Calculated properties

r2SCAN meta-GGA predicts that AuBa2Ir (P-3m1, no. 164) has a bulk elastic modulus of 51 GPa.
r2SCAN meta-GGA gives Sc2SnO5 (Amm2) a maximum thickness-extensional electromechanical coupling k_t² of 0.1 %, a maximum longitudinal piezoelectric strain coefficient of 1.1 pC/N, a piezoelectric coefficient e33 along the direction of its maximum of 0.19 C/m², a largest thin-film transverse piezoelectric coefficient e31,f of 0.16 C/m², a g33,max of 12.5 mV m/N and a highest thin-film figure of merit for energy harvesting (e31,f²/ε) of 0.3 GPa.
linear response in r²SCAN predicts that Y3GaSe2 (Immm) has an EPC constant λ of 0.15.
AMSET without the carriers' screening of phonons (r²SCAN's bands fitted to HSE06's, with spin-orbit coupling) predicts that HfS3Sn (Pnma, no. 62) has a Fröhlich scattering fraction for holes in the impurity-free crystal at 900 K of 95 %, a ratio of the maximum p-type power factor along the best axis to the worst-axis power factor at the same carrier concentration (AMSET, 900 K) of 2.5, an AMSET best-axis power factor S²σ at optimal hole doping at 900 K of 5.6 μW/(cm K²), a σ (p = 10¹⁹ cm⁻³, 900 K, AMSET) of 7 S/cm and an AMSET carrier mobility at a p-type doping level of 10¹⁹ cm⁻³ and T = 900 K of 4 cm2/V·s.
r2SCAN meta-GGA predicts that OsGe (P213) has a crystal density of 14.81 g/cm^3, an energy relative to the most stable decomposition products of 170 meV per atom and a cohesive energy (E_coh) of 5.88 eV/atom.
r2SCAN meta-GGA predicts that B2Co5Ga (Immm, no. 71) has a bandwidth of hyperbolic dispersion of 0.00 eV, a chroma C* of 6, a color coordinate L* of 78, an a* (CIE 1976 L*a*b*) of 1, a b* of 6 and a lowest principal plasma energy of 4.33 eV.
r²SCAN+rVV10 gives CaPbTe2 (R-3m, no. 166) a bulk elastic modulus of 43 GPa.
DD-r²SCANH predicts that HI2Tb (R3m, no. 160) (remark: 4f levels left out) has a computed E_gap of 4.46 eV.
r2SCAN meta-GGA gives ZrFe3Si2 (Pmmn) (wavelength: 633, thickness: 10) a lowest principal plasma energy of 1.50 eV, a plasma frequency anisotropy ωp,mid/ωp,max along the principal axes of 0.60, a R at 633 nm of 52 %, a Q_LSP (−ε′/ε″) at 633 nm of 0.00, a color coordinate L* of 76 and an a* (CIE 1976 L*a*b*) of 1.
r2SCAN meta-GGA gives AgGaGeSe4 (I-4, no. 82) a formation energy of -0.45 eV/atom.
r²SCAN+rVV10 predicts that a (105)-oriented BiIn2Te3 surface (Immm, no. 71) has a vacuum work function of 4.36 eV.
r2SCAN meta-GGA predicts that a (001)-oriented Au4SSe5 surface (Pmmn, no. 59) has a specific surface energy of 0.02 J m-2.
r2SCAN meta-GGA gives CaGa6Te10 (C2, no. 5) a r2SCAN-calculated ε_inf of 8.25.
r2SCAN meta-GGA predicts that BeS5Zn4 (I-4, no. 82) has a volume of 18.5 A^3/atom.
HSE06 hybrid DFT predicts that zinc-blende GaSb (F-43m) has a volume of 28.9 A^3/atom.
r²SCAN+rVV10 gives a (111)-oriented HgLi2Tl surface (P4/mmm, no. 123) a specific surface energy of 0.74 J m-2.
HSE06 hybrid DFT predicts that BrCaCl2Rb (P4mm, no. 99) has a computed E_gap of 5.96 eV.
DFT (PBEsol) predicts that TaV3 (Fm-3m, no. 225) has a computed E_gap of 0.00 eV.
DFT-LDA predicts that IrNiSi (Pnma, no. 62) has a crystal density of 13.06 g/cm^3, an energy relative to the most stable decomposition products of 22 meV per atom and a DOS at EF of 0.68 per eV per atom.
Boltzmann equation in r²SCAN+rVV10, with Hg's mass set to 112.4 gives HgTe3Zn2 (Cc, no. 9) (temperature: 300, mass of: Hg, mass: 112.4) an average lattice thermal conductivity at 300 K (BTE, r2SCAN) with the atomic mass of one element changed of 2.49 W/m-K, a largest eigenvalue of κ_lat (r2SCAN, phonon BTE, T = 300 K, one element's mass altered) of 2.76 W/m-K, a κ_lat along the lowest-conductivity axis (T = 300 K, BTE, r²SCAN, mass of one atomic species changed) of 2.16 W/m-K, a lattice thermal conductivity anisotropy κ_max/κ_min at 300 K with one element's mass changed (BTE, r2SCAN) of 1.28, an orientationally averaged lattice thermal conductivity κl at 300 K with monoisotopic elements and mass substitution on one species (Peierls–Boltzmann equation, r2SCAN) of 2.51 W/m-K and a mean fractional linewidth ⟨Γ/ω⟩ at T = 300 K from the phonon BTE (r2SCAN, one element assigned a different mass) of 2.31 %.
derived from AMSET without the carriers' screening of phonons (r²SCAN's bands fitted to HSE06's, with spin-orbit coupling), and from the phonons' Boltzmann equation (r²SCAN) predicts that skutterudite Ir2S3Sn3 has a p-type zT_max at 600 K with κ_lat extrapolated from 300 K of 0.091.
BSE on r²SCAN predicts that HgNO2 (P21/c) has a linear dichroism in N K-edge XAS of 18.19 Mb and an energy of the first N K-edge peak below the conduction band minimum (BSE) of 4.8 eV.
r²SCAN+U predicts that NiNb2O4(SeO3)2 (P-1) has a crystal density of 4.75 g/cm^3 and an energy relative to the most stable decomposition products of 27 meV per atom.
HSE06+D3 predicts that As2HgK4 (R-3m, no. 166) has a volume of 35.6 A^3/atom. In experiments on As2HgK4 (R-3m), the volume is 37.93 Å³/atom (diffraction).